{"compound": "Al6Ru5", "space_group": "C2/m", "system": "Al-site Zn (13-fold site), 1 in every 18 substituted", "method": "HSE06", "substitutional energy [eV]": 1.8}
{"compound": "GaK3H6", "space_group": "Fm-3m", "method": "BLYP", "remark": "doubtful: it includes the strain energy of another functional's geometry", "heat of formation [eV per atom]": -0.2}
{"compound": "Pd2Zn5", "space_group": "P4/mbm", "system": "(100) surface, 13.1 Å film", "method": "r2SCAN", "N(E) within ~0.2 eV of E_F [states/eV per atom]": 0.354}
{"compound": "HgNaCsTe2", "space_group": "C2/m", "system": "Te-site As, 1 in every 12 substituted", "method": "r2SCAN+D4", "total spin moment m_s of the cell [μB]": 1, "maximum spin magnetic moment on a single atom [μB]": 0.428}
{"compound": "GaPOS3", "space_group": "P1", "method": "r2SCAN+D3(BJ)", "theoretical maximum bandgap in the neighbourhood of the Fermi energy [eV]": 3.397, "theoretical E_LUMO − E_HOMO [eV]": 3.397}
{"compound": "CuAgHgSiS4", "space_group": "I-4", "method": "HSE06", "remark": "doubtful: it includes the strain energy of another functional's geometry", "Ag2HgSiS4–Cu2HgSiS4 mixing energy (I-42m endmembers as reference) [meV atom⁻¹]": 4.620}
{"compound": "cobalt(0001) slab", "space_group": "R-3m", "system": "t_film = 6.7 Å", "method": "PBEsol", "electron work function [eV]": 4.8, "measured": "Co (hcp, P63/mmc): work function 5.1 eV ((0001) face, 300 K, photoemission)"}
{"compound": "TaTe2H", "space_group": "R3m", "system": "neutral Te vacancy (site 1 of 2), simulation box of 28 atoms", "method": "r2SCAN+rVV10", "theoretical maximum bandgap in the neighbourhood of the Fermi energy [eV]": 0.476, "theoretical E_LUMO − E_HOMO [eV]": 0.476}
{"compound": "Ni3Rh3IrMo", "space_group": "P-4m2", "method": "PBEsol", "average volume per atom [Å³/atom]": 13}
{"compound": "γ-magnesium orthosilicate", "system": "Si-site Mo, 1 in every 8 substituted", "method": "AM05+U", "remark": "doubtful", "theoretical maximum bandgap in the neighbourhood of the Fermi energy [eV]": 2.945, "measured": "undoped Mg2SiO4 (forsterite, Pnma): band gap 8.8 eV"}
{"compound": "AlGa3In4P8", "space_group": "Pm", "system": "neutral Ga vacancy (site 2 of 3), simulation box of 32 atoms", "method": "LDA", "remark": "doubtful", "total spin moment m_s of the cell [μB]": 0.000, "maximum spin magnetic moment on a single atom [μB]": 0.000}
{"compound": "NiNbAs", "space_group": "Pnma", "method": "r2SCAN+rVV10", "heat of formation [eV per atom]": -0.6}
{"compound": "GaZnBa(11-20) slab", "space_group": "P6_3/mmc", "system": "t_film = 4.4 Å", "method": "r2SCAN", "mean NN distance [Å]": 2.763, "slab thickness d between the centres of the outermost atoms [Å]": 2.436, "minimum distance between any two atoms [Å]": 2.376}
{"compound": "InZnMoF6(11-20) slab", "space_group": "P312", "system": "t_film = 8.2 Å", "method": "LDA", "maximum spin magnetic moment on a single atom [μB]": 2.528}
{"compound": "HgCa", "system": "thin (110)-oriented layer, t ≈ 10 Å, outermost Hg atoms replaced with Cd", "method": "PBEsol+D3", "electron work function [eV]": 3.3}
{"compound": "lead diselenide(110) slab", "space_group": "Pa-3", "system": "t_film = 5.1 Å", "method": "HSE12", "remark": "doubtful: it includes the strain energy of another functional's geometry", "surface energy per unit area [J/m2]": 0.2}